Within r²SCAN+SOC, HfAg5 [P-62m, no. 189] is found to have an electronic density of states near the Fermi level (within about 0.2 eV) of 0.606 states/eV per atom. TiPd2Sn [I4/mmm, no. 139] was studied in r2SCAN, where its electronic density of states near the Fermi level (within about 0.2 eV) equals 0.496 states/eV per atom, its mean carrier speed at the Fermi energy equals 3.203 10⁵ m/s, its Voigt–Reuss–Hill shear modulus equals 27.75 GPa, its E_VRH equals 78.73 GPa, its second-order elastic constant C11 equals 220.3 GPa and its second-order elastic constant C12 equals 102.9 GPa. Sc2S [P-3m1, no. 164] ([1-100] axis strained uniaxially by +3.6%) was studied in r2SCAN, where its electronic density of states near the Fermi level (within about 0.2 eV) equals 1.008 states/eV per atom, its mean carrier speed at the Fermi energy equals 2.420 10⁵ m/s, its E(ε) − E(0) equals 8.686 meV atom⁻¹ and its uniaxial stress (tension positive) equals 3.825 GPa. Within r2SCAN, Heusler ZrPd2Al [Fm-3m, no. 225] (under biaxial strain of +3% in the (001) plane, other dimensions fixed) is found to have an electronic density of states near the Fermi level (within about 0.2 eV) of 0.669 states/eV per atom, a mean carrier speed at the Fermi energy of 4.117 10⁵ m/s, an E(ε) − E(0) of 28.71 meV atom⁻¹ and an average of the two in-plane principal stresses (tension taken as positive) of 8.676 GPa. La2TlTe [Cmcm, no. 63] was studied in PBEsol, where its electronic density of states near the Fermi level (within about 0.2 eV) equals 0.727 states/eV per atom. InMg5 [P4/mmm, no. 123] was studied in optB88-vdW, where its electronic density of states near the Fermi level (within about 0.2 eV) equals 0.430 states/eV per atom. Hf4GeC2S [P-6m2, no. 187] was studied in HSEsol, where its electronic density of states near the Fermi level (within about 0.2 eV) equals 0.273 states/eV per atom. Within r2SCAN, AgHg2AlO4 [I-42m, no. 121] is found to have an electronic density of states near the Fermi level (within about 0.2 eV) of 0.256 states/eV per atom. Ag4CuGaAs [P4/mmm, no. 123] (in the Pd4CuGaAs lattice) was studied in r²SCAN-L, where its electronic density of states near the Fermi level (within about 0.2 eV) equals 0.308 states/eV per atom. TaAgCo4 [F-43m, no. 216] (in the TaRhCo4 lattice) was studied in r2SCAN, where its electronic density of states near the Fermi level (within about 0.2 eV) equals 1.039 states/eV per atom, its spin polarisation in the vicinity of the Fermi level equals -59.74 % and its highest spin moment of any atom equals 1.669 μB. AgInSn [R-3m, no. 166] was studied in r²SCAN+SOC, where its electronic density of states near the Fermi level (within about 0.2 eV) equals 0.393 states/eV per atom. dibarium nitride [P4/nmm, no. 129] was studied in r²SCAN+SOC (remark: doubtful), where its electronic density of states near the Fermi level (within about 0.2 eV) equals 0.519 states/eV per atom. Ta3PtB4 [Pmmm, no. 47] was studied in optPBE-vdW, where its electronic density of states near the Fermi level (within about 0.2 eV) equals 0.414 states/eV per atom. ScAg2Ga [P4/mmm, no. 123] was studied in PBEsol, where its electronic density of states near the Fermi level (within about 0.2 eV) equals 0.450 states/eV per atom, its mean carrier speed at the Fermi energy equals 5.254 10⁵ m/s, its Voigt–Reuss–Hill shear modulus equals 16.33 GPa, its E_VRH equals 46.22 GPa, its second-order elastic constant C11 equals 98.55 GPa and its second-order elastic constant C12 equals 88.68 GPa. Within r2SCAN, Cu2HgPbS4 [I-42m, no. 121] (at 4 GPa) is found to have an electronic density of states near the Fermi level (within about 0.2 eV) of 0.185 states/eV per atom. Within rev-vdW-DF2, TaGe2 [P6222] is found to have an electronic density of states near the Fermi level (within about 0.2 eV) of 0.377 states/eV per atom. Within r2SCAN, ZrMo2C [P63/mmc] is found to have an electronic density of states near the Fermi level (within about 0.2 eV) of 0.695 states/eV per atom. Nb2MoRh [Fm-3m, no. 225] was studied in AM05, where its electronic density of states near the Fermi level (within about 0.2 eV) equals 1.051 states/eV per atom and its mean carrier speed at the Fermi energy equals 3.520 10⁵ m/s. Within optB88-vdW, ordered Cs0.5Rb0.5CdBi [P4mm, no. 99] (in the CsRbMg2Bi2 lattice) is found to have an electronic density of states near the Fermi level (within about 0.2 eV) of 0.135 states/eV per atom. Within rev-vdW-DF2, LuTaN2 [P6_3/mmc, no. 194] is found to have an electronic density of states near the Fermi level (within about 0.2 eV) of 0.020 states/eV per atom. Y3PdCu2 [P4/mmm, no. 123] was studied in LDA (VWN), where its electronic density of states near the Fermi level (within about 0.2 eV) equals 0.757 states/eV per atom. NbIr3 [Pm-3m, no. 221] ([111] axis strained uniaxially by +2%) was studied in LDA, where its electronic density of states near the Fermi level (within about 0.2 eV) equals 0.418 states/eV per atom and its mean carrier speed at the Fermi energy equals 5.926 10⁵ m/s. Within r2SCAN, RhZr [Pm-3m, no. 221] is found to have an electronic density of states near the Fermi level (within about 0.2 eV) of 0.899 states/eV per atom and a mean carrier speed at the Fermi energy of 5.793 10⁵ m/s. tantalum disulfide [R-3m, no. 166] was studied in TM, where its electronic density of states near the Fermi level (within about 0.2 eV) equals 0.537 states/eV per atom and its mean carrier speed at the Fermi energy equals 4.969 10⁵ m/s. vanadium disilicide [Fm-3m, no. 225] was studied in PBEsol, where its electronic density of states near the Fermi level (within about 0.2 eV) equals 1.106 states/eV per atom, its mean carrier speed at the Fermi energy equals 3.382 10⁵ m/s, its ħω_p (directional average) equals 5.553 eV, its bulk resistivity × MFP, directional mean equals 7.437 10⁻¹⁶ Ω m² and its relative energy E_rel (reference: P6422 structure) equals 780.3 meV atom⁻¹. When VSi2 (P6222) is measured, the plasma energy is 2.75 eV (Drude fit to optical constants). ZrAuGa2 [P4/mmm, no. 123] was studied in OFR2, where its electronic density of states near the Fermi level (within about 0.2 eV) equals 0.357 states/eV per atom and its mean carrier speed at the Fermi energy equals 6.443 10⁵ m/s. Within MS2, AuInSb [P3m1] is found to have an electronic density of states near the Fermi level (within about 0.2 eV) of 0.480 states/eV per atom and a mean carrier speed at the Fermi energy of 10.61 10⁵ m/s. Within LAK, TaWNb2C4 [Pmm2, no. 25] (in the TaWMo2C4 lattice) is found to have an electronic density of states near the Fermi level (within about 0.2 eV) of 0.572 states/eV per atom. Pd3InCu2 [P-3m1, no. 164] was studied in WC, where its electronic density of states near the Fermi level (within about 0.2 eV) equals 0.535 states/eV per atom. V2Pt3Zn [P4/mmm] (+1.5% uniaxial strain along [001]) was studied in r2SCAN, where its electronic density of states near the Fermi level (within about 0.2 eV) equals 0.567 states/eV per atom, its E(ε) − E(0) equals 2.571 meV atom⁻¹ and its uniaxial stress (tension positive) equals 3.885 GPa. LuZr3In2 [P-3m1, no. 164] was studied in r²SCAN-L, where its electronic density of states near the Fermi level (within about 0.2 eV) equals 0.971 states/eV per atom. Within PBEsol, Al2B3N4As [Imm2, no. 44] (in the Al2B3N4P lattice) is found to have an electronic density of states near the Fermi level (within about 0.2 eV) of 0.040 states/eV per atom.